{"formula": "IrSr2O4", "sg": "P4/mmm", "xc": "HSE06", "calculated band gap [eV]": 2.2, "observed": "IrSr2O4 (K2NiF4-type layered perovskite, I41/acd): band gap 0.41 eV (single crystal, 10 K, reflectance spectroscopy with Kramers-Kronig analysis)"}
{"formula": "tetragonal scheelite NbLuO4", "xc": "r2SCAN+D3(BJ)", "heat of formation [eV per atom]": -3.5}
{"formula": "Ga2Al4FeSc2", "sg": "I4/mmm", "case": "fixed Sc2FeAl4Si2 cell", "xc": "HSE06", "elastic stiffness constant C33 [GPa]": 221.3, "elastic stiffness constant C44 [GPa]": 40.65, "ν_VRH": 0.276, "longitudinal sound velocity vl (polycrystalline) [km/s]": 6.614, "aggregate shear-wave velocity VS [km/s]": 3.676, "Debye temperature ΘD from the average sound velocity [K]": 479.5}
{"formula": "ScCuSeTe", "sg": "R3m", "xc": "r2SCAN", "calculated band gap [eV]": 0.2}